When monoclinic Zr$_2$Y$_2$S$_7$ [#12] is calculated with SCAN0, the calculated lowest direct bandgap is 3.467 eV. When tetragonal PbNaSeF [#129] is calculated with r2SCAN, the calculated lowest direct bandgap is 2.016 eV. We ran r2SCAN on trigonal ordered Pb$_2$SnSe$_{0.5}$Te$_{2.5}$ [#156] and found that its calculated lowest direct bandgap is 0.537 eV. When Sb2S3 (Pnma) is measured, the smallest direct gap is 1.72 eV (single crystal, optical absorption). We ran PBE0 on stibnite diantimony trisulfide [#62] and found that its calculated lowest direct bandgap is 2.700 eV. When rhombohedral Hf$_2$BiKO$_6$ [#146] is calculated with HSE12s, the calculated lowest direct bandgap is 5.277 eV. We ran evGW0@r2SCAN on Na2CdSnCl6 [R3] and found that its calculated lowest direct bandgap is 5.192 eV. When C10H6Tl2F4N4 [C2/m] (at 4 GPa) is calculated with r2SCAN+D3(BJ), the calculated lowest direct bandgap is 1.953 eV. When monoclinic monofluorosilane [#14] is calculated with HSE06+D3, the calculated lowest direct bandgap is 7.640 eV. Experimentally, unstrained SrO (NaCl type, Fm-3m) has a smallest direct gap of 5.79 eV (single crystal, 2 K, direct gap at X point). When hexagonal strontium monoxide [#194] (+2% biaxial strain in the (11-20) plane, other dimensions held) is calculated with DD-r2SCANH, the calculated lowest direct bandgap is 5.391 eV and the median energy of optical transitions is 10.96 eV. We ran HSE06 on monoclinic AgScCa$_2$S$_4$ [#10] and found that its calculated lowest direct bandgap is 1.941 eV. We ran M06-SX on trigonal ordered Mg$_{0.25}$Zn$_{0.75}$S$_{0.25}$Se$_{0.75}$ [#156] and found that its calculated lowest direct bandgap is 2.906 eV. When monoclinic Sn$_5$PbTe$_6$ [#12] is calculated with HSE06, the calculated lowest direct bandgap is 0.415 eV. When unstrained AgGaS2 (I-42d) is measured, the band gap is 2.7 eV (300 K, thermal gap). We ran GW (G₀W₀@r2SCAN) on AgGaS2 [R-3m] (+0.75% shear strain between [11-20] and [1-100]) and found that its calculated lowest direct bandgap is 2.439 eV. When tetragonal Mg$_2$SnCdTe$_4$ [#82] is calculated with HSE06, the calculated lowest direct bandgap is 2.045 eV, the direction-averaged hole mass m$_h$ (harmonic mean) is 0.546 m_0 and the median energy of optical transitions is 4.371 eV. When trigonal AlGaScN$_3$ [#156] (+5.4% shear strain between [0001] and [11-20]) is calculated with GW (G₀W₀@PBE), the calculated lowest direct bandgap is 3.127 eV. We ran r2SCAN on orthorhombic CdCu$_2$GeSe$_2$Te$_2$ [#42] (-2.4% uniaxial strain along [100], other dimensions held) (remark: doubtful: the gap is so narrow that the bands may be crossed or inverted) and found that its calculated lowest direct bandgap is 0.051 eV. When beta-MoSi2 [P6222] is calculated with rSCAN (remark: doubtful: the gap is so narrow that the bands may be crossed or inverted), the calculated lowest direct bandgap is 0.663 eV. We ran HSE06 on PtSnSe3 [C2/m] (+5.4% shear strain between [100] and [010]) and found that its calculated lowest direct bandgap is 1.582 eV. When C4H8N2S3 [P21] (at 3 GPa) is calculated with GW (G₀W₀@r2SCAN), the calculated lowest direct bandgap is 3.206 eV. When Hg8Te3Se5 [Cm] is calculated with HSE06, the calculated lowest direct bandgap is 0.431 eV and the direction-averaged hole mass m$_h$ (harmonic mean) is 0.229 m_0. When CuSrSF (P4/nmm) is measured, the band gap is 3.1 eV. When tetragonal CuSrSF [#129] is calculated with OFR2, the calculated lowest direct bandgap is 1.806 eV. When monoclinic V$_2$Ta$_2$SrO$_{11}$ [#8] is calculated with RS-DDH, the calculated lowest direct bandgap is 4.724 eV. We ran GW (G₀W₀@r2SCAN) on In2Ga4SeS5 [Cm] and found that its calculated lowest direct bandgap is 2.280 eV. We ran LDA on rhombohedral ordered Mg$_{0.5}$Cd$_{0.5}$S$_{0.5}$Se$_{0.5}$ [#160] (-0.75% uniaxial strain along [0001]) and found that its calculated lowest direct bandgap is 1.157 eV.